Formula	Symmetry	Case	experiment	Theory	Result
thallium zirconium chloride	P2<sub>1</sub>/c, No. 14	-	-	r2SCAN+rVV10	lowest optical vibration at Γ 18 cm⁻¹; highest vibration at Γ, with the longitudinal shift 345 cm⁻¹; polar coupling factor 1/ε∞ − 1/ε0 0.198
sodium hexafluoroyttrate	P2<sub>1</sub>, No. 4	-	-	r²SCAN	volume 12.6 Å³/atom
As<sub>4</sub>Si<sub>2</sub>Th	Cccm, No. 66	-	-	r²SCAN	energy above competing phases 82 meV/atom
Ca2Pt3Zn	R-3m	-	-	r²SCAN	net magnetic moment 0.00 μB/atom
BaLi<sub>8</sub>Pd	Fm-3m, No. 225	-	-	the learned potential PET-MAD, at its own relaxed structure and not DFT's	volume in a learned potential, at its own relaxed structure 25.37 Å³ per atom; formation energy in a learned potential, at its own relaxed structures -0.083 eV per atom; energy above rivals in a learned potential, at its own relaxed structures 46 meV per atom
Pd<sub>2</sub>YZn<sub>3</sub>	P6/mmm, No. 191	-	-	r²SCAN	formation energy -0.67 eV/atom
PbRbSc	P4/nmm, No. 129	-	-	r²SCAN	formation energy -0.40 eV/atom
ClFN<sub>2</sub>Th<sub>2</sub>	P4/nmm, No. 129	-	-	r²SCAN	net magnetic moment 0.00 μB/atom
CsPPdSe<sub>4</sub>	I4/mcm, No. 140	-	-	derived from perturbation theory for the dielectric response (r2SCAN)	largest principal refractive index 2.60; mean Born charge of Pd 0.13 e
LiMoTi<sub>2</sub>	Fm-3m, No. 225	-	-	r²SCAN	volume 15.4 Å³/atom
Al<sub>5</sub>Ca<sub>7</sub>H<sub>3</sub>Si<sub>5</sub>	P-6m2, No. 187	-	-	r²SCAN	net magnetic moment 0.04 μB/atom
As<sub>2</sub>CaHfPt<sub>2</sub>	P6<sub>3</sub>/mmc, No. 194	-	-	r²SCAN	net magnetic moment 0.00 μB/atom
Cl<sub>6</sub>Cs<sub>2</sub>SbTl	Fm-3m, No. 225	-	-	HSE	net magnetic moment 0.00 μB/atom
LiTe2	P-3m1	-	-	r²SCAN	net magnetic moment 0.00 μB/atom
C<sub>2</sub>H<sub>12</sub>B<sub>10</sub>	C2/m, No. 12	-	-	r2SCAN+rVV10	formation energy -0.16 eV/atom
Cu2SbS4	P-3m1	-	-	r²SCAN	energy above competing phases 32 meV/atom; states at Fermi level 0.41 per eV per atom
La<sub>3</sub>OZr	Pm-3m, No. 221	spin-unpolarized	-	r²SCAN	formation energy -1.14 eV/atom
LiY2MgRh8	P-4m2	-	-	linear response in PBEsol	electron-phonon coupling λ 0.92
HfTi2O	Cmmm	-	-	PBEsol, Reuss's bound at 300 K	Reuss bulk modulus at 300 K by PBEsol 155 GPa
CuLi<sub>2</sub>P	F-43m, No. 216	-	-	r2SCAN+rVV10	net magnetic moment 0.00 μB/atom
PbPdTl	F-43m, No. 216	-	-	GGA-PBEsol	net magnetic moment 0.00 μB/atom
BaSiZn	P6<sub>3</sub>/mmc, No. 194	-	volume 26.90 Å³/atom (diffraction)	r²SCAN	volume 26.9 Å³/atom
Nb<sub>2</sub>Se<sub>4</sub>Sn	R-3m, No. 166	-	-	r2SCAN+rVV10	formation energy -0.87 eV/atom
ErGa<sub>3</sub>Mg	Imma, No. 74	-	-	PBEsol, quasi-harmonic to first order	mean linear thermal expansion at 300 K by PBEsol 18.5 10⁻⁶/K; mean Grüneisen parameter at 300 K by PBEsol 1.83; thermal pressure coefficient at 300 K by PBEsol 3.92 MPa/K
CaZnPH	P3m1	-	-	r²SCAN	density 3.61 g/cm³; energy above competing phases 28 meV/atom; cohesive energy 3.13 eV/atom
PbFCl-type calcium fluorochloride	-	-	-	HSE	computed least direct gap 7.26 eV
BGeLiO<sub>4</sub>	I-4, No. 82	-	-	r2SCAN+rVV10	net magnetic moment 0.00 μB/atom
KTe<sub>3</sub>Zr<sub>2</sub>	P-6m2, No. 187	-	-	r²SCAN	volume 28.5 Å³/atom
LaRh2Si2N	I4/mmm	-	-	anisotropic Eliashberg theory in PBEsol	superconducting temperature by anisotropic Eliashberg theory 2.3 K
Y4CuS3	I4/mmm	-	-	r²SCAN	density 4.94 g/cm³; energy above competing phases 36 meV/atom; states at Fermi level 0.65 per eV per atom
Li<sub>2</sub>Sn<sub>2</sub>Te<sub>3</sub>	R-3m, No. 166	-	-	HSE	computed band gap 0.99 eV
Cd<sub>2</sub>La	P6/mmm, No. 191	-	-	anisotropic Eliashberg theory in PBEsol	superconducting temperature by anisotropic Eliashberg theory 2.8 K